M-yttrium tantalate by HSE06 => calculated bandgap energy 5.74 eV; vs experiment: band gap = 5.0 eV (transmittance)
K2SnSb2Te6 (P-31m) by r2SCAN => magnetization M 0.00 μB per atom
FeCrO2(OH)2 (Fdd2) by r2SCAN => mean atomic volume 8.0 A^3/atom
Mn2SiN4 (Fd-3m) by r2SCAN => largest atomic magnetic moment 2.49 μ_B, net magnetization 0.00 T, energy by which FM order is favored over the best competing order -86 meV per magnetic atom
boron trioxide (R32) by HSE06 => calculated bandgap energy 7.48 eV; vs experiment: B2O3 (amorphous): optical gap = 7.2 eV
Sr2LuTaO6 (Fm-3m) by r²SCANh => magnetization M 0.00 μB per atom
PbFCl-type EuIF by r²SCAN+rVV10 => incompressibility 25 GPa
alpha-lithium nitridoborate by derived from the RPA on formation and cohesion (on PBEsol's orbitals) => random-phase approximation (RPA) formation energy E_f normalized per N atom -2.70 eV
Cs3Sb2Te3 (R3) by r²SCAN+rVV10 => calculated bandgap energy 1.68 eV
RaSrI4 (P21) by HSEsol => magnetization M 0.00 μB per atom
epsilon-Ag2V4O11 (C2/m) by r2SCAN => interstitial lithium storage capacity 88 mAh/g, average voltage V_ave on Li uptake 2.52 V
Ni3PtS4 (P42/m) by PBE => ΔH_f -0.36 eV per atom
C8H6O4S2 (P-1) by r²SCAN+D4 => crystal density 1.73 g/cm3, energy relative to the most stable decomposition products 177 meV atom⁻¹
CsV2AsO8 (P-3) by r2SCAN => ΔH_f -2.16 eV per atom
Ca6HgPbO2 (Fm-3m) by r2SCAN => largest atomic magnetic moment 0.23 μ_B, net magnetization 0.00 T, abs((N_↑ − N_↓)/(N_↑ + N_↓)) at E_F 0.0 %, energy by which FM order is favored over the best competing order -14 meV per magnetic atom
double perovskite La2NiRuO6 by r2SCAN => mean atomic volume 12.3 A^3/atom; vs experiment: volume = 12.28 Å³/atom (diffraction)